Computed values

At the SevenNet-0 (machine-learned potential) level, HfNiBi [F-43m] ((110) biaxial strain, ε = +1.5%) shows an energy difference ΔE with respect to the unstrained lattice of 2.642 meV atom⁻¹ and an avg. in-plane stress (+ = tension) of 1.369 GPa.

At the GGA-PBEsol level, ScTl2InCl6 [R3] shows a Debye temperature derived from elastic moduli of 104.9 K.

At the r²SCAN level, Ta3TiW4 [Cmmm] shows a V/N of 16.6 Å³ per atom.

In the lab, Sc2S3 (Fddd) shows a band gap of 2.8 eV. According to HSE, Sc2S3 [Fddd] has a calculated bandgap energy of 1.85 eV.

At the GGA-PBEsol level, Ti2AgAl8 [P4/mmm] shows a formation energy from the elements of -0.23 eV atom⁻¹.

According to r²SCAN, Sr2MgAg [P4mm] has a V/N of 33.7 Å³ per atom.

As measured, unstrained HfO2 (P21/c) has a highest zone-centre phonon of 773 cm⁻¹ (Raman scattering). According to r²SCAN, monoclinic HfO2 ([100], [010] shear strain component = +3%) (remark: without LO-TO splitting) has a highest-frequency Γ mode without LO–TO splitting of 776 1/cm.

At the OFR2 level, Ni2TaAl3 [Cmmm] shows a formation energy from the elements of -0.37 eV atom⁻¹.

According to PET-OMat-S (machine-learned potential), Pb3MgPtTe5 [R3m] has a Voigt–Reuss–Hill shear modulus of 14.76 GPa, a Hill-averaged Young's modulus of 40.01 GPa, an elastic stiffness coefficient c11 of 63.15 GPa, an elastic stiffness coefficient c12 of 36.84 GPa, an elastic stiffness coefficient c13 of 39.73 GPa and an elastic stiffness coefficient c33 of 56.03 GPa.

At the AM05 level, TlFeS2 [C2/m] (remark: not the ground state; doubtful) shows a DOS within ~0.4 eV of EF of 0.673 states/eV per atom.

At the r²SCAN level, MgAg2SiSe4 [I-42m] (remark: doubtful) shows a hole effective mass (harmonic mean over directions) of 0.843 m₀.

At the GGA-PBEsol level, HfNi4Au [F-43m] shows a formation energy from the elements of -0.47 eV atom⁻¹.

At the r²SCAN level, LaZnSi [P-6m2] (remark: without LO-TO splitting) shows a highest-frequency Γ mode without LO–TO splitting of 319 1/cm.

At the GGA-PBEsol level, Cu2SnS3 [Imm2] ((001) biaxial strain, ε = -1%) (remark: without LO-TO splitting) shows a highest-frequency Γ mode without LO–TO splitting of 345 1/cm.

Experiment gives unstrained ZrGeO4 (I41/a) a highest zone-centre phonon of 802 cm⁻¹ (powder, Raman spectroscopy). According to HSE, ZrGeO4 [I41/a] (+0.75% biaxial strain in the (001) plane) (remark: without LO-TO splitting) has a highest-frequency Γ mode without LO–TO splitting of 796 1/cm.

At the r²SCAN level, ZnS [P63mc] ((0001) biaxial strain, ε = +1%) shows a strain perpendicular to the (0001) plane of -0.609 %.